Simulation summary

Formula & Symmetry & experiment & Functional & Volume [Å³/atom] \\
\hline
AlMn$_2$MgGe$_2$ & P4/nmm, No. 129 & - & r2SCAN meta-GGA & 16.4 \\
Au$_2$Ta$_2$Ge & I4/mmm, No. 139 & - & r2SCAN meta-GGA & 18.5 \\
B2 nickel monoaluminide & - & volume = 11.96 Å³/atom (diffraction) & r2SCAN meta-GGA & 11.7 \\
praseodymium orthoferrite (FePrO$_3$) & - & volume = 11.90 Å³/atom (diffraction) & r2SCAN+U & 12.1 \\
CdK$_4$SbP & R3m, No. 160 & - & r2SCAN meta-GGA & 40.5 \\
dimanganese trioxide & Pnma, No. 62 & Mn2O3 (Ia-3): volume = 10.48 Å³/atom (diffraction) & r2SCAN meta-GGA & 9.4 \\
SrSiN$_2$ & P2$_1$/c, No. 14 & volume = 13.81 Å³/atom (diffraction) & r2SCAN+rVV10 & 13.6 \\
Sc$_2$PdBaO$_6$ & P6$_3$/mcm, No. 193 & - & r2SCAN meta-GGA & 15.9 \\
AuF$_4$ & Fdd2, No. 43 & - & HSE06+D3 & 13.8 \\
TaAuO$_4$ & Cmmm, No. 65 & - & r2SCAN meta-GGA & 14.0 \\
Ge$_2$NbO$_6$ & R$\bar{3}$m, No. 166 & - & r2SCAN meta-GGA & 11.9 \\
Mo3Bi & P-3m1 & - & r2SCAN+rVV10 & 20.2 \\
VNb$_2$S$_9$ & P2$_1$/m, No. 11 & - & r2SCAN+D4 & 18.9 \\
dizirconium carbide & P$\bar{3}$m1, No. 164 & - & r2SCAN meta-GGA & 17.4 \\
Fe$_4$LaSi$_2$ & P6$_3$/mmc, No. 194 & - & r2SCAN meta-GGA & 15.7 \\
SnSe$_3$ & P$\bar{3}$m1, No. 164 & - & r2SCAN+rVV10 & 25.8 \\